Computed values

| compound | space group | system | observed | method | remark | result |
|---|---|---|---|---|---|---|
| Ga8N3P3Sb2 | Pm | neutral Ga-on-Sb antisite (site 1 of 2), 32-atom cell | - | DFT (PBEsol) | - | DOS near E_F (about ±0.4 eV) 0.109 states/eV per atom |
| V3AsN | Cmcm | - | band gap = 0 eV (filled Re3B type, a metal, no gap) | HSE06 hybrid DFT | - | computed energy gap 0.0 eV |
| Ga1 N1 O1 Zn1 | Pmc2_1 | (010) facet, film 16.7 angstroms in thickness | - | DFT (PBEsol) | - | computed energy gap 1.1 eV |
| Al1 Pd3 Si4 Sr2 | C222 | palladium-site silver (Ag_Pd) (5-fold site), substitution level 1/9 | - | r2SCAN meta-GGA | - | unit cell dimension a 5.966 angstrom; b lattice parameter 5.974 angstrom; c-axis length 10.57 angstrom; average distance from the dopant site to its 5 nearest neighbors 2.610 angstrom; volume change per atom 1.001 % |
| Ca1 Cu1 Mg1 | P-62m | - | - | r2SCAN+D3(BJ)-ATM | - | volume 22 Å³ per atom |
| O3 Pb1 Sn1 | C2/c | neutral antisite lead on the tin sublattice (Pb_Sn) (site 1 of 2), 40-atom simulation cell | undoped O3 Pb1 Sn1 (Fd-3m): band gap = 2.8 eV (powder, UV-vis diffuse reflectance) | r2SCAN+rVV10 | - | computed maximum bandgap in the neighbourhood of the Fermi energy 1.811 eV; computed energy gap between occupied and unoccupied states 1.811 eV |
| C11b Cr2Al | I4/mmm | Ni substituting for Al, 11.1% Ni | - | r2SCAN meta-GGA | - | DOS near E_F (about ±0.4 eV) 0.773 states/eV per atom |
| Al2 Ga1 N2 P1 | P1 | aluminum-site germanium (Ge_Al) (site 3 of 4), substitution level 1/8 | - | DFT (PBEsol) | - | substitution energy E_sub 2.9 eV |
| Cd1 Na1 O2 Rb1 | C2/c | (001) facet, film 9.6 angstroms in thickness | - | BEEF-vdW | - | ionization potential 3.7 eV |
| C2 Cs1 Pt1 Rb1 | P3m1 | (11-20) facet, film 11.0 angstroms in thickness | - | HSE06 hybrid DFT | - | electron affinity χ 1.0 eV |
| double perovskite Y2CoMnO6 | - | (010) facet, film 8.3 angstroms in thickness | - | HSE06 hybrid DFT | - | magnetic moment per atom 0.6 μ_B/atom |
| Br2 O2 Pb4 S1 | C2/m | (010) facet, film 8.1 angstroms in thickness | - | r2SCAN+rVV10 | - | surface energy σ 0.5 J/m2 |
| Ir1 Ta1 | Pmma | iridium-site germanium (Ge_Ir) (site 1 of 2), substitution level 1/12 | - | DFT-LDA | - | DOS near E_F (about ±0.4 eV) 0.731 states/eV per atom |
| Nb2TiC3 | C2/m | N substituting for C (site 1 of 2), 1 in 18 | - | r2SCAN meta-GGA | - | unit cell dimension a 5.426 angstrom; b lattice parameter 9.398 angstrom; c-axis length 5.430 angstrom; average distance from the dopant site to its 6 nearest neighbors 2.251 angstrom; volume change per atom -0.239 % |
| MgMn2Te4 | I41/amd | neutral Mn vacancy, 28-atom cell, from the pure elements | - | r2SCAN meta-GGA | - | formation enthalpy 2.7 eV |
| Sb2 Se1 Te2 | P-1 | 2D form, layer count 2 | bulk Sb2 Se1 Te2 (alloy, R-3m): band gap = 0.42 eV (98 K, FTIR) | DFT-LDA | - | computed smallest valence-to-conduction band gap at the same k-point 0.438 eV |
| Fe1 Ir1 Ta6 | Pm-3 | - | - | PET-OMat-S (machine-learned potential) | - | bulk modulus 214 GPa |
| MgCuSnS4 | Imma | Bi substituting for Mg, 1 in 4 | - | mBEEF | - | DOS near E_F (about ±0.4 eV) 0.532 states/eV per atom |
| V10Si6C | P-31m | Nb substituting for V (site 3 of 3), 1 in 20 | - | r2SCAN+SOC | - | DOS near E_F (about ±0.4 eV) 0.646 states/eV per atom |
| H6 K3 Re1 | Fm-3m | potassium-site strontium (Sr_K) (6-fold site), substitution level 1/12 | - | BLYP | doubtful: it includes the strain energy of another functional's geometry | substitution energy E_sub -0.6 eV |
| La1 O2 Sb1 Y1 | I4mm | (100) facet, film 5.9 angstroms in thickness | - | DFT (PBEsol) | - | surface energy σ 0.9 J/m2 |
| F3 O1 Os1 | Cmcm | 2D form, layer count 1 | - | r2SCAN+D3(BJ)-ATM | - | cleaving energy 0.4 J/m2 |
| AlB2-type CrB2 | P6/mmm | boron-site phosphorus (P_B), 6.25% P substitution | - | HSE06 hybrid DFT | - | DOS near E_F (about ±0.4 eV) 0.181 states/eV per atom; spin polarisation near the Fermi level 26.34 %; total magnetic moment per cell 19.81 Bohr magnetons; highest spin magnetic moment among all atomic sites 2.568 Bohr magnetons |
| Al1 In2 Sr2 | C2/m | (100) facet, film 10.4 angstroms in thickness | - | r2SCAN meta-GGA | - | electron work function 3.1 eV |